ZnMnTi(PO4)3 [Cc] was studied in r2SCAN+U, where its rms vibrational amplitude of O in the a direction at 298 K equals 0.106 Å, its rms displacement of O along the b axis at 298 K equals 0.103 Å and its r.m.s. amplitude of thermal vibration of O along the c-axis at T = 298 K equals 0.105 Å. N-type conduction in YAB (YAl3(BO3)4) was studied in HSE06 with spin–orbit coupling, where its Seebeck coefficient α for a doping density of 1e+18/cm³ at 600 K equals -761 uV/K, its Seebeck coefficient α for a doping density of 1e+19/cm³ at 600 K equals -562 uV/K, its Seebeck coefficient α for a doping density of 1e+20/cm³ at 600 K equals -364 uV/K and its Seebeck coefficient α for a doping density of 1e+21/cm³ at 600 K equals -164 uV/K. Within r²SCAN, LiSrBS3 [Pnma] is found to have a mean atomic volume of 20.3 Å³/atom. Measurements on it find a volume of 20.16 Å³/atom (diffraction). Cu2HgSnSe4 [Pmn21] was studied in r2SCAN+rVV10, where its formation energy per atom equals -0.31 eV atom⁻¹.